First-principles data

compound	symmetry	case	method	remark	result	lab value
Zr3Ge3N8	C2	-	GLLB-SC	-	CBM effective mass 0.78 mₑ	-
C40 tungsten disilicide	-	-	MACE-MPA-0+D3(BJ) (machine-learned potential)	without LO-TO splitting	highest phonon wavenumber at q = 0 (without LO–TO splitting) 453 cm^-1	WSi2 (I4/mmm): highest zone-centre phonon = 450 cm⁻¹ (film, Raman scattering)
Mn3Co3Ga2N2	Pmmm	-1% biaxial strain in the (100) plane	GGA-PBEsol	-	largest Co–ligand distance in the first coordination shell 1.841 Å; perpendicular strain ε⊥ along the (100) normal 0.558 %	-
cubic Hg4SeTe3	P-43m, cubic	-3.6% strain applied along the [111] axis	GGA-PBE	doubtful	largest Se–ligand distance in the first coordination shell 2.777 Å	-
orthorhombic PZT 50/50 (Pb2ZrTiO6)	Pmm2, orthorhombic	biaxially strained by +4.5% in the (001) plane, cell otherwise fixed	HSE	doubtful: the cells may differ in a second way, such as a distortion that only some of them made, so their differences needn't come from the stated change	theoretical electronic band gap 3.63 eV	-
orthorhombic silica (SiO2)	Pna21, orthorhombic	[100], [010] shear strain component = +0.75%	optB88-vdW	doubtful	direction-averaged hole mass mh (harmonic mean) 2.314 mₑ	-
simple cubic germanium	-	-	WC	-	near-Fermi-level density of states (DOS, window half-width ≈ 0.2 eV) 0.472 states/eV per atom; mean Fermi speed 14.19 10⁵ m/s	-
rhombohedral MgZnO2	R3m, rhombohedral	-	HSEsol	-	theoretical Eg (direct) 3.278 eV	MgZnO2 (alloy, P63mc): band gap = 4.5 eV (film)
Zn2NBr	-	2D slab, -2% equibiaxial in-plane strain	HSE06@PBE	-	theoretical electronic band gap 1.78 eV	-
monoclinic HfNbTi2O8	Pm, monoclinic	-	GGA-PBEsol	doubtful	near-Fermi-level density of states (DOS, window half-width ≈ 0.4 eV) 0.340 states/eV per atom; spin polarization near the Fermi level 33.11 %	-
hexagonal NbPCl	P-6m2, hexagonal	-	r²SCAN	-	near-Fermi-level density of states (DOS, window half-width ≈ 0.2 eV) 0.436 states/eV per atom	-
YTlO3	R32	-	SevenNet-0 (machine-learned potential)	-	wavenumber of the lowest-lying optical phonon at the Brillouin zone centre (negative if imaginary) 94.57 cm^-1	-
zinc-blende GaAs	F-43m	-	DFT-LDA	-	average volume per atom 22.0 A^3/atom	volume = 22.59 Å³/atom (diffraction)
2H-aluminum phosphide	-	at a pressure of 0.5 GPa	PBE+D3	-	ε(0) 10.3	AlP (zincblende, F-43m) at ambient pressure: static permittivity = 9.8
MgBeCl4	-	2D slab	GGA-PBE	-	electron affinity 2.09 eV	-
monoclinic IrPt2NiSi4	Pm, monoclinic	biaxially strained by +3% in the (100) plane, cell otherwise fixed	r²SCAN	-	theoretical electronic band gap 0.00 eV	-